First-principles data

| Formula | Symmetry | Method | Incompressibility [GPa] | experimental value |
|---|---|---|---|---|
| hcp Ru | P63/mmc | GGA-PBE | 315 | bulk modulus = 321 GPa |
| ordered InTe0.5Se0.5 | R3m, #160 | PET-OMAD-S+D3(BJ) (machine-learned potential) | 33 | - |
| scandium indium oxide (ScIn3O6) | R3, #146 | GGA-PBE | 152 | - |
| zinc-blende hafnium(IV) carbide | - | LDA | 173 | HfC (B1 NaCl, Fm-3m): bulk modulus = 242 GPa (298 K) |